crystal; space group; system; theory; remark; result; lab value
TiAl2; #59; (001)-plane biaxial strain: +1.5%; r2SCAN meta-GGA; -; "lattice constant a 3.130 Å; lattice constant b 3.824 Å; lattice constant c 8.388 Å; density 3.369 g/cm³; mean distance to the nearest neighbour 2.786 Å; shortest distance from Ti to its first shell of neighbours 2.779 Å"; unstrained TiAl2 (I41/amd): density 3.512 g/cm³ (X-ray density)
Ga4CO4; #36; using the Al4CO4 cell parameters; DFT (PBEsol); doubtful; hole mass (harmonic mean over directions) 0.898 m_e; -
HfTaNb2Ni4Si8; #107; ferromagnetic (101) planes stacked antiferromagnetically; r2SCAN meta-GGA; doubtful: it includes the strain energy of another functional's geometry; energy relative to the ferromagnetic start 30.60 meV per Ni atom; -
HfZrMo4O16; #12; ε_[100] = +1%, uniaxial; DFT (PBEsol); -; longest distance from Zr to its first shell of neighbours 2.088 Å; -
CSe2; #205; -; PET-OMat-S (machine-learned potential); doubtful: it includes the strain energy of another functional's geometry; formation energy 0.66 eV per atom; -
NiCo6Ge; P-6m2; -1.5% biaxial strain in the (0001) plane; vdW-DF2; -; "density of states within about 0.2 eV of the Fermi level 1.309 states/eV per atom; spin polarisation near the Fermi level -70.80 %; largest spin moment on one atom 1.515 μB; energy relative to the unstrained cell 5.344 meV/atom; mean in-plane stress, positive in tension -4.985 GPa"; -
Pd4Ag; #166; uniaxial [11-20] strain of +2%, laterally clamped; PET-OMAD-S (machine-learned potential); -; "energy relative to the unstrained cell 4.085 meV/atom; uniaxial stress, positive in tension 4.181 GPa"; -
Mn2PtPdNi2; P4/mmm; -; LDA (VWN); -; net magnetic moment 1.46 μB per atom; -
La4SbP2S; #10; -; DFT-LDA; -; volume 27.5 Å³ per atom; -
Fe6AlSnC2; #123; ordered, space group P4/mmm, 67% unlike pairs; HSE06 hybrid DFT; -; "density of states within about 0.4 eV of the Fermi level 0.276 states/eV per atom; spin polarisation near the Fermi level -31.03 %; largest spin moment on one atom 2.450 μB"; -
Zr3Ti3Sn2Ge; P-62m; -; HISS+SOC; -; volume 19.6 Å³ per atom; -
Nb3Ru4In; R-3m; -1.5% biaxial strain in the (0001) plane; DFT-LDA; -; density of states within about 0.2 eV of the Fermi level 1.031 states/eV per atom; -
Ta4FeP; #124; -; SCAN; -; calculated band gap 0.00 eV; -
CuCl2; P21/c; -; r2SCAN meta-GGA; -; largest spin moment on one atom 0.574 μB; CuCl2 (monoclinic layered, C2/m): ordered moment 0.5 μB (for Cu, 2 K, neutron powder diffraction)
Pb3GeO; Pm-3m; -; HSE06 hybrid DFT; -; calculated band gap 0.00 eV; -
FePt2Ag; #123; -; DFT (PBEsol); without LO-TO splitting; highest zone-center phonon frequency 261 cm⁻¹; -